Computed values

Rb₄PtC₂I₂ [C2/m, No. 12] | r²SCAN+rVV10 | mean atomic volume: 37.9 Å³/atom
Be4Ga2Ge3SiN10 [P2] | r²SCANh | mean atomic volume: 9.4 Å³/atom
TlYbZnCl₇ [P1̄, No. 2] | r²SCAN | calculated minimum direct band gap: 0.27 eV
BaFe₂TiO₆ [Cm, No. 8] | r²SCAN+U | mean atomic volume: 12.0 Å³/atom
monoclinic nitrogen dioxide | the learned potential PET-MAD, at its own relaxed structure and not DFT's | volume after relaxation with a machine learning potential: 13.46 Å³/atom | formation energy from a machine learning potential at its own optimized geometries: -0.177 eV/atom | formation energy with respect to competing phases, with relaxations and energies from the same ML interatomic potential: -52 meV/atom; vs observed: volume 13.54 Å³/atom (228 K, diffraction)
RhOF [Pnma, No. 62] | r²SCAN | ρ_calc: 6.74 g/cm3 | E_coh: 4.30 eV/atom
BiZn2RhO5 [Cmmm] | r²SCAN+rVV10 | magnetic moment: 0.00 μB/atom
Cs₄SnTe₄(101) surface [I4̄2m, No. 121] | r²SCAN+rVV10 | surface energy σ: 0.17 J/m2
MgScN [P3m1, No. 156] | r²SCAN | mean atomic volume: 15.1 Å³/atom
CoNi₂Ge₂ [C2/m, No. 12] | r²SCAN | E_form: -0.07 eV/atom
GeSi₂Te₅ [P2₁/c, No. 14] | r²SCAN+rVV10 | ρ_calc: 4.97 g/cm3 | decomposition energy (negative if stable): 30 meV/atom | E_coh: 3.33 eV/atom
GaRuO₃ [C2/m, No. 12] | r²SCAN (remark: the magnetic order is undecided) | magnetic moment: 0.00 μB/atom
Sc₂InN₃ [P6₃/mcm, No. 193] | r²SCAN | magnetic moment: 0.00 μB/atom
TiCrGe [P6̄2m, No. 189] | r²SCAN | shear modulus G: 87 GPa | Young's modulus (Y): 211 GPa
NbWCo₂ [P2₁/m, No. 11] | r²SCAN | E_form: 0.04 eV/atom
LaSc₂N₃ [P1, No. 1] | r²SCAN | mean atomic volume: 14.1 Å³/atom
PdB [P6₃/mmc, No. 194] | r²SCAN | ρ_calc: 9.05 g/cm3 | decomposition energy (negative if stable): 166 meV/atom | E_coh: 5.19 eV/atom | density of states at the Fermi energy: 0.30 per eV per atom
Co₂IrO₄ [Pnnm, No. 58] | r²SCAN+U | magnetic moment: 0.00 μB/atom
LiZn₂InTe₄(102) surface [I4̄2m, No. 121] | r²SCAN | ionisation energy: 5.51 eV
LiMn₂O₃ [P1̄, No. 2] | r²SCAN+U | energy of the lowest non-ferromagnetic order relative to the ferromagnetic state: -35 meV per magnetic atom
PrYCr₄Si₄ [P4/mmm, No. 123], double counting: fixed, bands: r2scan, kelvin: 600 | r²SCAN+DMFT at 600 K with a fixed double counting (remark: 4f levels left out) | relative DMFT spectral weight of the magnetic ions at the poorer gap edge (taken as 0 for no gap or a gap set by a wide band): 0.00 %
FeAuTe2 [I-42d] | r²SCAN+rVV10 | ρ_calc: 7.49 g/cm3 | decomposition energy (negative if stable): 118 meV/atom | E_coh: 3.41 eV/atom
BaMnCrO6 [Pmc21] | r²SCAN+U | calculated minimum direct band gap: 1.77 eV
Y₂NiBi₄ [P4/nmm, No. 129] | r²SCAN+rVV10 | mean atomic volume: 26.5 Å³/atom
Sr2TiSiO6 [P21] | r²SCAN | E_form: -3.27 eV/atom
LiBa₃RuO₆ [R3̄c, No. 167] | r²SCAN | mean atomic volume: 15.5 Å³/atom
ScIrZnGa [F4̄3m, No. 216] | r²SCAN | mean atomic volume: 15.5 Å³/atom
TiFeOs₂ [Fm3̄m, No. 225] | r²SCAN | E_form: -0.25 eV/atom
Ga₂TaO₃ [P4/nmm, No. 129] | r²SCAN | mean atomic volume: 17.0 Å³/atom
Nb₂Mn₃Ga [P6₃/mmc, No. 194] | r²SCAN | maximum local moment m_max: 2.91 Bohr magnetons | saturation magnetic polarisation J_s: 0.00 T | absolute value of the spin polarization at E_F: 0.00 % | energy of the lowest non-ferromagnetic order relative to the ferromagnetic state: -186 meV per magnetic atom
HfMo2O5 [C2/m] | r²SCAN | ρ_calc: 8.11 g/cm3 | decomposition energy (negative if stable): 183 meV/atom | E_coh: 6.41 eV/atom
Bi₃GaTe₆ [C2/m, No. 12] | r²SCAN+rVV10 | ρ_calc: 7.02 g/cm3 | decomposition energy (negative if stable): 15 meV/atom | E_coh: 2.85 eV/atom | density of states at the Fermi energy: 0.05 per eV per atom